In experiments on Ag8SiSe6 (β''), the optical gap is 0.97 eV (295 K, absorption edge).
Task: estimate the HSE result for argyrodite Ag8SiSe6 (Pmn2_1, #31).
Answer: theoretical energy band gap 1.0 eV

Task: estimate the HSE result for C16H14N4OS (P-1, #2).
Answer: theoretical energy band gap 3.9 eV

Q: What does HSE give for NiCrF6 (R-3, #148)?
A: The theoretical energy band gap is 2.5 eV.

Task: estimate the HSE result for CoGeTe3 (R-3, #148).
Answer: theoretical energy band gap 0.7 eV

Q: What does r²SCAN give for NaSr3Mg8 (R3m, #160)?
A: The theoretical energy band gap is 0.0 eV.

Task: estimate the r²SCAN result for Ta5VW4 (P4/mmm, #123).
Answer: theoretical energy band gap 0.0 eV

Task: estimate the HSE result for Sr4MnPdO8 (Cmmm).
Answer: theoretical energy band gap 0.4 eV

Task: estimate the r²SCAN+U result for NiCo3O8 (Cmc2_1, #36).
Answer: theoretical energy band gap 0.8 eV

Task: estimate the HSE result for MnPaAsO6 (P-31c).
Answer: theoretical energy band gap 4.1 eV

Task: estimate the HSE result for C5H18N2O21Se6V3 (P1, #1).
Answer: theoretical energy band gap 3.9 eV

Q: What does r²SCAN give for Rb3AgHg2F9 (P-3m1, #164)?
A: The theoretical energy band gap is 0.0 eV.

Task: estimate the HSE result for Ba2Sb3 (P2_1/c, #14).
Answer: theoretical energy band gap 0.7 eV

Q: What does HSE give for BaYNiS3 (Cmcm, #63)?
A: The theoretical energy band gap is 1.1 eV.

Q: What does HSE give for Cs2CuPS4 (Fddd)?
A: The theoretical energy band gap is 2.8 eV.

Q: What does HSE give for TaNb3Te8 (P-6m2, #187)?
A: The theoretical energy band gap is 0.0 eV.

Q: What does r²SCAN give for Ti6NiIn2 (P-62m, #189)?
A: The theoretical energy band gap is 0.0 eV.

Q: What does HSE give for NiPt3Se8 (R-3m, #166)?
A: The theoretical energy band gap is 0.0 eV.

Experimentally, ZrSi (phase not stated) has a band gap of 0 eV (metallic, no gap).
Task: estimate the HSE result for beta-ZrSi (Cmcm).
Answer: theoretical energy band gap 0.0 eV

Q: What does r²SCAN give for Cm4Rh3Cu (Pmm2, #25)?
A: The theoretical energy band gap is 0.0 eV.

Q: What does HSE give for Na2Li2TiSe4 (I-42m, #121)?
A: The theoretical energy band gap is 3.2 eV.

In experiments on WMoSe2S2 (alloy, P63/mmc), the optical gap is 1.74 eV (nanostructure, UV-Vis absorbance).
Q: What does HSE give for WMoSe2S2 (P-3m1, #164)?
A: The theoretical energy band gap is 1.2 eV.

Task: estimate the r²SCAN+rVV10 result for C17H18O3 (P-1, #2).
Answer: theoretical energy band gap 2.5 eV

Task: estimate the HSE result for C16H14N4NiO6S4 (P-1, #2).
Answer: theoretical energy band gap 2.4 eV

Task: estimate the HSE result for CuCoOS (P2_1/m, #11).
Answer: theoretical energy band gap 0.2 eV